Calculated properties

Compound & Space group & System & Theory & Result & expt. \\
\hline
Cd2 S1 Te4 Zn3 & R3m & (11-20) surface plane, t$_{film}$ = 4.3 Å & HISS & theoretical smallest direct gap 3.449 eV & - \\
S2 Sb2 Te1 & R3m & free-standing 2D crystal, 1 ML & HSE06+D3(BJ) & theoretical smallest direct gap 1.507 eV; direction-averaged hole mass m$_{h}$ (harmonic mean) 0.522 m0 & - \\
gamma-TeO$_{2}$ & P2$_{1}$2$_{1}$2$_{1}$ & - & HSE06 & theoretical smallest direct gap 4.584 eV & TeO2 (alpha-TeO2 (paratellurite), P41212): smallest direct gap 3.79 eV (powder, diffuse reflectance spectroscopy) \\
Sb6SeTe8 & C2/m & - & HSE06+D3 & theoretical smallest direct gap 0.364 eV & - \\
GaAl2Te3 & C2/m & - & r2SCAN+rVV10 & theoretical smallest direct gap 1.747 eV & - \\
In1 Ru1 Sc1 & I4mm & - & HISS & theoretical smallest direct gap 1.424 eV & - \\
Ag2 Ge1 K2 S4 & Fddd & (001) surface plane, t$_{film}$ = 15.5 Å & HSE12s & theoretical smallest direct gap 3.176 eV & - \\
Bi2 Sr3 & P-3m1 & (11-20) surface plane, t$_{film}$ = 14.1 Å & HSE06 & theoretical smallest direct gap 0.505 eV & - \\
Cu2 I3 Rb1 & Pnma & (001) surface plane, t$_{film}$ = 16.6 Å & HSE12s & theoretical smallest direct gap 3.799 eV & - \\
Cd2 Cs2 Sn1 Te4 & C2/m & (010) surface plane, t$_{film}$ = 7.0 Å & r²SCAN & theoretical smallest direct gap 1.068 eV & - \\
KZrSe2F & P21/m & (010) surface, 3.8 Å film & LDA & theoretical smallest direct gap 1.846 eV & - \\
Ca1 O3 Zr1 & Cmcm & (010) surface plane, t$_{film}$ = 15.5 Å & HISS & theoretical smallest direct gap 3.212 eV & - \\